SiH3I (Cmc21)
functional: r²SCAN+rVV10
formation energy: -0.12 eV/atom

monoclinic Mg₃Mn₂O₆Ti (#5)
functional: r²SCAN+U
formation energy: -2.57 eV/atom

Cs3TaTe5 (Cmc21)
functional: DFT-r2SCAN
formation energy: -0.87 eV/atom

NaRhS2 (R-3m)
functional: r²SCAN+rVV10
formation energy: -0.95 eV/atom

tetragonal BaO₆SnTi₂ (#107)
functional: DFT-r2SCAN
formation energy: -2.94 eV/atom

C10S4Cl4 (P-1)
functional: r²SCAN+D4
formation energy: 0.07 eV/atom

cubic Br₃CrRb (#221)
functional: DFT-PBE
formation energy: -1.10 eV/atom

rhombohedral HoOPZn (#166)
functional: DFT-PBE
formation energy: -1.89 eV/atom

trigonal Nb₂Re (#164), spin-restricted
functional: DFT-r2SCAN
formation energy: -0.25 eV/atom

MoF5 (C2/m)
functional: r²SCAN+U
formation energy: -2.62 eV/atom
experiment: formation enthalpy -1387 kJ/mol (alkaline hydrolysis calorimetry)

LiBeSb (P63mc)
functional: r²SCANh
formation energy: -0.35 eV/atom

MgBeP2 (C2)
functional: LAK
formation energy: -0.21 eV/atom

Cr4CN2Cl2 (P-3m1)
functional: r²SCAN+rVV10
formation energy: -0.81 eV/atom

Ca2Cu3O6 (P2/m)
functional: DFT-PBEsol
formation energy: -1.52 eV/atom

Li3LaP2 (P-3m1)
functional: DFT-r2SCAN
formation energy: -1.16 eV/atom

B20 MnSi (P213)
functional: DFT-PBE
formation energy: -0.45 eV/atom
experiment: formation enthalpy -58.62 kJ/mol